Calculated properties

crystal & space group & case & method & V/N [A^3/atom] & experiment \\
\hline
HfGeSi₂O₈ & #47 & under 10 GPa & MACE-MPA-0+D3(BJ) (machine-learned potential) & 9 & - \\
SnGeS₃Se & #1 & (001) in-plane biaxial strain of +1.5% & DFT-r2SCAN & 28 & - \\
ZrNbNi₂ & #6 & - & DFT-r2SCAN & 15 & - \\
RbLiTa₂O₆ & #155 & - & DFT-PBEsol & 12 & - \\
Rh (elemental rhodium) & - & - & CHGNet 0.3.0 (machine-learned potential) & 14 & volume = 13.75 Å³/atom (diffraction) \\
YBi₂O₄Cl & #123 & - & PET-MAD-S 1.6 (machine-learned potential) & 17 & volume = 16.46 Å³/atom (diffraction) \\
MoV & #65 & - & vdW-DF-cx & 14 & - \\
cubic perovskite BaMoO₃ & #221 & (110) in-plane biaxial strain of +2% & MACE-MPA-0 (machine-learned potential) & 15 & - \\
InAlC & #216 & - & r2SCAN+SOC & 16 & - \\
Nb3W2Mo2 & Fmm2 & +1.5% biaxial strain in the (001) plane & PET-OMat-S (machine-learned potential) & 17 & - \\
Mo₅Ni & #65 & under 7.5 GPa & DFT-PBE & 15 & - \\
Cs2SnI6 & Fm-3m & +1% uniaxial strain along [001] & PBE+D3(BJ) & 45 & unstrained Cs2SnI6 (Fm-3m): volume = 43.67 Å³/atom (293 K, diffraction) \\
KAgO & #216 & - & PW91 & 19 & KAgO (I-4m2): volume = 22.20 Å³/atom (diffraction) \\
Ga2AlAsSb2 & I-4m2 & - & PET-MAD-S 1.6 (machine-learned potential) & 22 & - \\
WSTe & P-6m2 & - & PBE+D3(BJ) & 21 & - \\
AlPO₄ (aluminium orthophosphate) & #4 & - & SevenNet-0 (machine-learned potential) & 16 & AlPO4 (P3121): volume = 12.89 Å³/atom (diffraction) \\
BaSrTi2S6 & P4/mmm & - & SevenNet-l3i5 (machine-learned potential) & 22 & - \\
HfMoN & #119 & - & PET-OMAD-S (machine-learned potential) & 13 & - \\
MgNb2O6 & P-421m & - & DFT-PBE & 12 & MgNb2O6 (Pbcn): volume = 11.31 Å³/atom (diffraction) \\
LaYS₃ (lanthanum yttrium sulfide) & #156 & - & DFT-PBEsol & 24 & - \\
rutile tin(IV) oxide & - & (001) in-plane biaxial strain of +1% & rigid-ion Morse (force field) & 12 & unstrained SnO2 (P42/mnm): volume = 11.92 Å³/atom (diffraction) \\
BaCaTi₂O₆ & #225 & - & DFT (LDA) & 12 & - \\
MoV₂ & #227 & - & DFT-r2SCAN & 14 & - \\
beta-brass (CuZn) & #221 & - & DFT-r2SCAN & 13 & volume = 12.77 Å³/atom (diffraction) \\